Crystal & Space group & System & Method & Remark & Result & expt. \\
\hline
Nb3Ru4Mo & P4/mmm & - & PET-OMat-S (machine-learned potential) & doubtful: the cell is unstable against strain in DFT & elastic constant C11 179.1 GPa; elastic constant C12 316.3 GPa; elastic constant C13 182.1 GPa; elastic constant C33 339.2 GPa; elastic constant C44 62.31 GPa & - \\
Cu2SnO2 & C2/c & - & SG4 & doubtful: the gap is so narrow that the bands may be inverted & electron effective mass m* 0.27 m_0 & - \\
SiGeS4 & P21 & - & HSE06+D3(BJ) & - & formation energy per atom -0.68 eV per atom & - \\
V4SiSe8 & F-43m & - & PET-OMat-S (machine-learned potential) & - & formation energy per atom -0.67 eV per atom & - \\
Rb2CaBr2I2 & I4/mmm & - & DFT (r2SCAN) & - & mean atomic volume 42.3 Å^3/atom & - \\
NbPtAl2 & P4/mmm & - & DFT (r2SCAN) & - & mean atomic volume 15.5 Å^3/atom & - \\
Hg5S2SeTe2 & I-4m2 & - & DFT-PBEsol & without LO-TO splitting & maximum zone-center phonon frequency (no LO-TO splitting) 229 cm^-1 & - \\
Mg2Hg4Te3Se3 & P1 & - & hybrid DFT (HSE06) & - & mean atomic volume 31.5 Å^3/atom & - \\
La2RuLi3 & R-3m & - & DFT (r2SCAN) & - & c-axis resistivity–mean free path product 18.24 10⁻¹⁶ Ω m² & - \\
stannite Cu2HgSnSe4 & I-42m & - & vdW-DF3-opt1 & - & calculated energy gap 0.00 eV & band gap = 0.17 eV (tetragonal) \\
Cs2SnCl4Br2 & I4/mmm & - & DFT (LDA) & - & electron effective mass m* 0.38 m_0 & - \\
TiTaWCu & F-43m & - & PET-MAD-S 1.6 (machine-learned potential) & without LO-TO splitting & maximum zone-center phonon frequency (no LO-TO splitting) 246 cm^-1 & - \\
Cu2CdSnSeTe3 & Cm & +1.5% uniaxial strain along [010] & DFT (LDA) & - & DOS near EF (about ±0.2 eV) 0.050 states/eV per atom; strain energy per atom 1.196 meV atom⁻¹; axial stress under uniaxial loading (tensile positive) 0.942 GPa & - \\
IrPdCuGa & F-43m & -2% biaxial strain in the (001) plane & DFT-PBEsol & - & lowest optical phonon frequency at Γ (imaginary shown as negative) 134.8 cm^-1 & - \\
CsHF2 & R-3m & - & vdW-DF & - & mean atomic volume 24.0 Å^3/atom & - \\
Zr3S4Se2 & P3m1 & - & r²SCAN+D3(BJ) & - & lowest optical phonon frequency at Γ (imaginary shown as negative) 22.82 cm^-1 & - \\
Ba2Sb2O5 & P2_1/c & - & hybrid DFT (HSE06) & - & electron effective mass m* 0.61 m_0 & - \\
Ni2In-type CaF2 & - & - & PET-MAD-S 1.6 (machine-learned potential) & - & mean atomic volume 12.0 Å^3/atom & CaF2 (Fm-3m): volume = 13.58 Å³/atom (diffraction) \\
rutile IrO2 & - & +1.5% uniaxial strain along [001] & DFT-PBEsol & - & DOS near EF (about ±0.2 eV) 0.470 states/eV per atom; direction-averaged ωp 3.924 eV; basal-plane Drude plasma energy ħω_p 4.206 eV; c-axis Drude plasma frequency 3.291 eV; (ρλ)_avg over directions 11.91 10⁻¹⁶ Ω m²; in-plane ρλ product 10.79 10⁻¹⁶ Ω m² & - \\
IF3 & Cmc2_1 & - & MACE-MPA-0+D3(BJ) (machine-learned potential) & doubtful: it relaxed to a cell whose proportions differ from the given one's by over 8%; without LO-TO splitting & maximum zone-center phonon frequency (no LO-TO splitting) 573 cm^-1 & - \\
Ge4Si3C & Pm & - & hybrid DFT (HSE06) & - & calculated energy gap 0.00 eV & - \\
WGe2 & I4/mmm & -1% uniaxial strain along [110] & hybrid DFT (HSE06) & without LO-TO splitting & maximum zone-center phonon frequency (no LO-TO splitting) 283 cm^-1 & - \\
ordered In0.2Ga0.8N & I-4m2 & - & evGW@r²SCAN & - & calculated energy gap 2.33 eV & In0.2Ga0.8N (alloy, P63mc): band gap = 2.66 eV (film, 45 nm, band-edge photoluminescence peak) \\
TiTe2S & P2_1/m & - & r²SCAN+SOC & doubtful: it includes the strain energy of another functional's geometry & formation energy per atom -0.74 eV per atom & - \\
KInO2 & P-3m1 & - & hybrid DFT (HSE06) & - & calculated energy gap 3.75 eV & - \\
La6P2Se3S & C2 & - & PET-OMat-S (machine-learned potential) & - & mean atomic volume 27.6 Å^3/atom & - \\
MgTe & F-43m & +1.2% uniaxial strain along [110] & LC-ωPBE & - & calculated energy gap 7.79 eV & unstrained MgTe (F-43m): band gap = 3.6 eV \\
Zr3RhGa3Ge2 & P-62m & - & r²SCAN+SOC & - & DOS near EF (about ±0.2 eV) 0.690 states/eV per atom & - \\
Cu5InF8 & I-4 & - & BLYP & - & DOS near EF (about ±0.4 eV) 0.247 states/eV per atom & - \\
HfNbV4 & F-43m & - & DFT-PBEsol & - & lowest optical phonon frequency at Γ (imaginary shown as negative) 153.0 cm^-1 & - \\
AgCuSn & I4mm & - & DFT-PBEsol & - & bulk modulus B 99 GPa & - \\
HfPb2GeO8 & Immm & - & hybrid DFT (HSE06) & - & calculated energy gap 1.85 eV & - \\